Crystal & Space group & Case & Method & Remark & Result & measured \\
\hline
Pb3Y2MoO9 & P-3m1 & - & r2SCAN & - & directionally averaged hole effective mass (harmonic mean) 1.829 m_e & - \\
anticotunnite lithium oxide & - & under uniaxial strain of -1.5% in the [001] direction & r2SCAN & - & directionally averaged hole effective mass (harmonic mean) 1.567 m_e & - \\
C17H10N5O8Te4 & P-1 & - & PBEsol+D3(BJ) & doubtful & directionally averaged hole effective mass (harmonic mean) 1.150 m_e & - \\
Al2Ti2O7 & C2/c & under uniaxial strain of +2.25% in the [001] direction, other dimensions fixed & r2SCAN & - & directionally averaged hole effective mass (harmonic mean) 2.381 m_e; energy relative to the unstrained structure 3.632 meV per atom; applied uniaxial stress (σ > 0 for tension) 4.793 GPa & - \\
CsGeI2Br & Pmmm & - & r2SCAN & - & directionally averaged hole effective mass (harmonic mean) 0.319 m_e & - \\
CuAgSb2O4 & Pmn2_1 & - & r2SCAN & doubtful: the gap is so narrow that the bands may be inverted & directionally averaged hole effective mass (harmonic mean) 3.451 m_e & - \\
SrPbSn2O6 & I-42m & +3% biaxial strain in the (100) plane, other dimensions held & r2SCAN & - & directionally averaged hole effective mass (harmonic mean) 1.461 m_e; median photon energy of the optical transitions 7.015 eV; energy relative to the unstrained structure 26.18 meV per atom; direction-averaged in-plane stress σ_ip (positive for tension) 10.02 GPa & - \\
ZnTe & R3m & - & MS2 & - & directionally averaged hole effective mass (harmonic mean) 0.254 m_e & ZnTe (zincblende, F-43m): hole mass 0.65 m_e \\
YAuSnS3 & Cmcm & (001) plane strained biaxially by +1.5%, remaining dimensions unchanged & PBEsol & - & directionally averaged hole effective mass (harmonic mean) 0.342 m_e; energy relative to the unstrained structure 2.843 meV per atom; direction-averaged in-plane stress σ_ip (positive for tension) 1.345 GPa & - \\
K2NaZrOF5 & I4mm & - & PBEsol & doubtful & directionally averaged hole effective mass (harmonic mean) 5.725 m_e & - \\
ZnBi2O4 & C2/m & - & PBEsol+D3(BJ) & doubtful & directionally averaged hole effective mass (harmonic mean) 1.504 m_e & - \\
GaAsO4 & P21/c & on the lattice of ScAsO4 & rSCAN & - & directionally averaged hole effective mass (harmonic mean) 1.578 m_e & - \\
HgZnS2 & R3m & - & PBEsol & - & directionally averaged hole effective mass (harmonic mean) 0.146 m_e & - \\
C3H6N8 & P-1 & under an applied pressure of 1 GPa & LDA & doubtful & directionally averaged hole effective mass (harmonic mean) 2.954 m_e & - \\
ilmenite-type zinc metastannate & - & - & TASK & - & directionally averaged hole effective mass (harmonic mean) 2.861 m_e & - \\
ScInB2O6 & R-3 & - & r2SCAN & - & directionally averaged hole effective mass (harmonic mean) 1.560 m_e & - \\
MoInO4 & P-3m1 & - & r2SCAN & - & directionally averaged hole effective mass (harmonic mean) 2.463 m_e & - \\
tungsten diselenide & P-6m2 & under an applied pressure of 4 GPa & r2SCAN & - & directionally averaged hole effective mass (harmonic mean) 1.026 m_e & WSe2 (2H (Bernal-stacked) bilayer, P63/mmc): hole mass 0.38 m_e (few layers, 2 layers, scanning SET compressibility) \\
AlSiO3 & P-31m & under uniaxial strain of +2% in the [1-100] direction, other dimensions fixed & SCAN & - & directionally averaged hole effective mass (harmonic mean) 0.840 m_e & - \\
In3Ga2P5 & I-4m2 & - & r2SCAN & - & directionally averaged hole effective mass (harmonic mean) 0.196 m_e & - \\
GaIn3AlN5 & Imm2 & - & mTASK & - & directionally averaged hole effective mass (harmonic mean) 0.323 m_e & - \\
BaCuSbTe3 & P2_1/m & - & PBEsol & doubtful & directionally averaged hole effective mass (harmonic mean) 0.863 m_e & - \\
Ga4TaNb3O16 & C2 & under uniaxial strain of -2.4% in the [001] direction & r2SCAN & doubtful & directionally averaged hole effective mass (harmonic mean) 1.661 m_e & - \\
Cs2CeBr6 & P-3m1 & - & r2SCAN & doubtful & directionally averaged hole effective mass (harmonic mean) 1.528 m_e & - \\